Calculated properties

## diamond (C)
CHGNet 0.3.0 (machine-learned potential) results
arithmetic mean of the Voigt and Reuss shear moduli: 245.7 GPa
Hill-averaged Young's modulus: 586.2 GPa
elastic modulus C11: 554.9 GPa
elastic modulus C12: 199.8 GPa
elastic modulus C44: 305.4 GPa
Poisson's ratio (Voigt–Reuss–Hill average): 0.193
lab value: shear modulus 533.4 GPa (diamond), Young's modulus 1141 GPa (diamond, natural diamond), C11 1040 GPa (diamond), C12 125 GPa (cubic, single crystal), C44 550 GPa (diamond), Poisson's ratio 0.07 (diamond, 298 K)

## sodium lithium titanium oxide (NaLiTi4O8) (F-43m)
MACE-MPA-0 (machine-learned potential) results
arithmetic mean of the Voigt and Reuss shear moduli: 44.78 GPa
Hill-averaged Young's modulus: 120.6 GPa
elastic modulus C11: 170.2 GPa
elastic modulus C12: 110.6 GPa
elastic modulus C44: 58.86 GPa

## SrHfNi2Sb2 (R3m)
MACE-MPA-0 (machine-learned potential) results
arithmetic mean of the Voigt and Reuss shear moduli: 37.74 GPa
Hill-averaged Young's modulus: 94.65 GPa
elastic modulus C11: 136.7 GPa
elastic modulus C12: 48.05 GPa
elastic modulus C13: 40.01 GPa
elastic modulus C33: 75.28 GPa

## Sr-Ca-Bi compound SrCaBi (I4/mmm)
DFT-PBE results
arithmetic mean of the Voigt and Reuss shear moduli: 18.80 GPa
Hill-averaged Young's modulus: 45.35 GPa
elastic modulus C11: 44.83 GPa
elastic modulus C12: 8.60 GPa
elastic modulus C13: 14.49 GPa
elastic modulus C33: 75.98 GPa

## Mg2ZrTiO6 (P4/mmm)
DFT-PBE results
arithmetic mean of the Voigt and Reuss shear moduli: 74.16 GPa
Hill-averaged Young's modulus: 193.8 GPa
elastic modulus C11: 263.6 GPa
elastic modulus C12: 154.8 GPa
elastic modulus C13: 87.51 GPa

## Zr-Ti-Pd-Sn compound ZrTiPd2Sn2 (P-4m2)
PET-MAD-S 1.6 (machine-learned potential) results
arithmetic mean of the Voigt and Reuss shear moduli: 54.76 GPa
Hill-averaged Young's modulus: 142.4 GPa
elastic modulus C11: 195.8 GPa
elastic modulus C12: 73.04 GPa
elastic modulus C13: 88.10 GPa
elastic modulus C33: 180.3 GPa

## yttrium nitride (YN) (F-43m)
DFT-PBEsol results
arithmetic mean of the Voigt and Reuss shear moduli: 31.94 GPa
Hill-averaged Young's modulus: 87.99 GPa
E − E_rocksalt: 308.7 meV atom⁻¹
Poisson's ratio (Voigt–Reuss–Hill average): 0.377
aggregate compressional wave velocity VP: 5.817 km/s

## AsIn4P3 (P-43m)
DFT-PBE results
arithmetic mean of the Voigt and Reuss shear moduli: 29.70 GPa
Hill-averaged Young's modulus: 75.89 GPa
elastic modulus C11: 83.20 GPa
elastic modulus C12: 43.66 GPa
elastic modulus C44: 39.02 GPa

## Nb-W-Co compound Nb3WCo12 (P4/mmm)
PET-OMat-S (machine-learned potential) results
arithmetic mean of the Voigt and Reuss shear moduli: 116.4 GPa
Hill-averaged Young's modulus: 295.2 GPa
elastic modulus C11: 312.9 GPa
elastic modulus C12: 161.1 GPa
elastic modulus C13: 161.6 GPa
elastic modulus C33: 313.2 GPa

## Au2InGaO4 (C2/m)
MACE-MPA-0 (machine-learned potential) results
arithmetic mean of the Voigt and Reuss shear moduli: 38.63 GPa
Hill-averaged Young's modulus: 103.9 GPa
Poisson's ratio (Voigt–Reuss–Hill average): 0.345
aggregate compressional wave velocity VP: 4.146 km/s
vt (polycrystal): 2.017 km/s
Debye temperature from elastic constants: 279.6 K

## tantalum chromium oxide (Ta3CrO8) (Immm)
SevenNet-l3i5 (machine-learned potential) results
arithmetic mean of the Voigt and Reuss shear moduli: 62.07 GPa
Hill-averaged Young's modulus: 167.1 GPa

## AsIn2Sb (P-4m2)
DFT-PBEsol results
arithmetic mean of the Voigt and Reuss shear moduli: 22.35 GPa
Hill-averaged Young's modulus: 58.13 GPa
elastic modulus C11: 82.61 GPa
elastic modulus C12: 24.95 GPa
elastic modulus C13: 38.55 GPa
elastic modulus C33: 67.36 GPa

## Pt-Cd-Sn compound Pt3Cd3Sn2 (Pm)
PET-OMAD-S (machine-learned potential) results
arithmetic mean of the Voigt and Reuss shear moduli: 21.68 GPa
Hill-averaged Young's modulus: 60.29 GPa
Poisson's ratio (Voigt–Reuss–Hill average): 0.391
aggregate compressional wave velocity VP: 3.083 km/s
vt (polycrystal): 1.306 km/s
Debye temperature from elastic constants: 164.9 K

## YSc2InN4 (R3m)
PET-OMAD-S (machine-learned potential) results
arithmetic mean of the Voigt and Reuss shear moduli: 112.4 GPa
Hill-averaged Young's modulus: 280.1 GPa
elastic modulus C11: 353.0 GPa
elastic modulus C12: 108.2 GPa
elastic modulus C13: 95.32 GPa
elastic modulus C33: 351.0 GPa

## barium lanthanum aluminum germanide (BaLaAl2Ge2) (Pmm2)
PET-MAD-S 1.6 (machine-learned potential) results
arithmetic mean of the Voigt and Reuss shear moduli: 38.01 GPa
Hill-averaged Young's modulus: 93.40 GPa

## double perovskite Cl6Cs2InNa
PET-OMat-S+D3(BJ) (machine-learned potential) results
arithmetic mean of the Voigt and Reuss shear moduli: 13.10 GPa
Hill-averaged Young's modulus: 32.79 GPa
elastic modulus C11: 42.52 GPa
elastic modulus C12: 11.72 GPa
elastic modulus C44: 11.76 GPa
Poisson's ratio (Voigt–Reuss–Hill average): 0.251

## niobium phosphide (NbP) (I4_1md)
DFT-PBE results
arithmetic mean of the Voigt and Reuss shear moduli: 106.7 GPa
Hill-averaged Young's modulus: 269.6 GPa
elastic modulus C11: 332.6 GPa
elastic modulus C12: 142.5 GPa
elastic modulus C13: 129.2 GPa
elastic modulus C33: 257.5 GPa
lab value: C11 350 GPa (tetragonal non-centrosymmetric, single crystal, 77 K, ultrasound pulse-echo), C33 270 GPa (tetragonal non-centrosymmetric, single crystal, 77 K, ultrasound pulse-echo)

## ZrTiH2 (Pmm2)
PET-OMat-S (machine-learned potential) results
arithmetic mean of the Voigt and Reuss shear moduli: 22.15 GPa
Hill-averaged Young's modulus: 62.37 GPa

## Cd4Se3Te (Pmm2)
PET-MAD-S 1.6 (machine-learned potential) results
arithmetic mean of the Voigt and Reuss shear moduli: 14.47 GPa
Hill-averaged Young's modulus: 39.12 GPa
Poisson's ratio (Voigt–Reuss–Hill average): 0.352
aggregate compressional wave velocity VP: 3.376 km/s
vt (polycrystal): 1.613 km/s
Debye temperature from elastic constants: 173.1 K

## barium tantalum iridium oxide (Ba2TaIrO6) (P4/mmm)
MACE-MPA-0 (machine-learned potential) results
arithmetic mean of the Voigt and Reuss shear moduli: 72.44 GPa
Hill-averaged Young's modulus: 188.7 GPa
elastic modulus C11: 257.3 GPa
elastic modulus C12: 106.8 GPa
elastic modulus C13: 109.9 GPa
elastic modulus C33: 266.7 GPa

## Fe5Co2Ni3 (P4/mmm)
MACE-MPA-0 (machine-learned potential) results
arithmetic mean of the Voigt and Reuss shear moduli: 57.92 GPa
Hill-averaged Young's modulus: 154.7 GPa
elastic modulus C11: 269.8 GPa
elastic modulus C12: 56.77 GPa
elastic modulus C13: 134.7 GPa
elastic modulus C33: 219.6 GPa

## MgZnO2 (Pmc21)
SevenNet-l3i5 (machine-learned potential) results
arithmetic mean of the Voigt and Reuss shear moduli: 41.74 GPa
Hill-averaged Young's modulus: 112.2 GPa
Poisson's ratio (Voigt–Reuss–Hill average): 0.344
aggregate compressional wave velocity VP: 6.554 km/s
vt (polycrystal): 3.192 km/s
Debye temperature from elastic constants: 462.1 K

## Cd4S5TeZn2 (P3m1)
DFT-PBE results
arithmetic mean of the Voigt and Reuss shear moduli: 19.58 GPa
Hill-averaged Young's modulus: 52.30 GPa
elastic modulus C11: 83.45 GPa
elastic modulus C12: 38.89 GPa
elastic modulus C13: 34.45 GPa

## Cd2HgSeTe2 (I-4m2)
revPBE+D3(BJ) results
arithmetic mean of the Voigt and Reuss shear moduli: 11.47 GPa
Hill-averaged Young's modulus: 31.75 GPa
elastic modulus C11: 66.42 GPa
elastic modulus C12: 31.16 GPa
elastic modulus C13: 40.87 GPa
elastic modulus C33: 51.00 GPa